Computed values

FeLiRbTe2 (I-4m2), kelvin: 600 | PBEsol+DMFT at 600 K | proportion of states on the magnetic ions at that gap's poorer edge: 71 %
Ti2LiCl6 (P-1) | r2SCAN+U+rVV10 | calculated bandgap energy: 0.67 eV
AlNiSc (Pnma) | DFT (r2SCAN) | formation energy: -0.65 eV/atom
Te2Br (Imm2) | r2SCAN+rVV10 | crystal density: 5.52 g/cc | energy above the lowest-energy combination of other phases: 58 meV per atom | cohesive energy E_c: 2.29 eV/atom | total DOS at the Fermi energy: 0.22 per eV per atom [expt.: Te2Br (Pnma): density 5.61 g/cm³ (single crystal, observed density, direct density measurement)]
dolomite-type MgSnB2O6 | DFT-PBE | cell volume per atom: 9.9 Å^3/atom [expt.: volume 9.55 Å³/atom (diffraction)]
In2Lu4O9 (C2/m) | hybrid DFT (HSE06) | calculated bandgap energy: 3.88 eV
CoZr4N4 (P4/nmm) | DFT (r2SCAN) | formation energy: -1.70 eV/atom
CrGe (Amm2) | DFT (r2SCAN) | cell volume per atom: 16.2 Å^3/atom